MnFeGe4 (space group Cm, No. 8) | r2SCAN | magnetic moment: 0.0 μB per atom
K2RhF6 (space group P-3m1) | r2SCAN | maximum local moment m_max: 0.59 μB | magnetisation μ_0M: 0.00 T | E(lowest non-FM order) − E(FM): -2 meV per magnetic atom
Sr2Cd2P2Te (space group R-3m, No. 166), gap: HSE06, wavelength: 589, thickness: 500 | r2SCAN+rVV10 | calculated Kane energy at the minimum direct band gap: 0.00 eV
Ba2TiReO6 (space group Fm-3m) | r2SCAN | maximum local moment m_max: 1.18 μB | magnetisation μ_0M: 0.00 T | E(lowest non-FM order) − E(FM): -184.1 meV per magnetic atom
HgIBr (space group P2_1, No. 4) | r2SCAN+rVV10 | elastic shear modulus: 5 GPa | Young's modulus E: 13 GPa
BeB2O4 (space group I-4, No. 82) | r2SCAN | V/N: 7 Å3/atom
RaThF6 (space group R-3m) | r2SCAN+rVV10 | V/N: 18 Å3/atom
NaO2 (space group P2_1/c, No. 14) | PBE | V/N: 14 Å3/atom [lab value: NaO2 (Pnnm): volume = 13.53 Å³/atom (diffraction)]
Al2Ti3S6Br6 (space group P-31m, No. 162) | HSE06 | calculated energy gap: 1.1 eV
Sr(OH)F (space group Cm, No. 8) | r2SCAN | r2SCAN high-frequency relative permittivity: 2.59
CsLuS2 (space group P6_3/mmc, No. 194) | r2SCAN | magnetic moment: 0.0 μB per atom
UPSe (space group P4/nmm, No. 129) | r2SCAN | maximum local moment m_max: 1.97 μB | magnetisation μ_0M: 0.36 T [lab value: ordered moment = 1.4 μB (ZrSiS type, for U); UPSe (I4/mmm): saturation moment per atom = 0.3433 μB (5 K, spontaneous moment from easy-axis magnetisation)]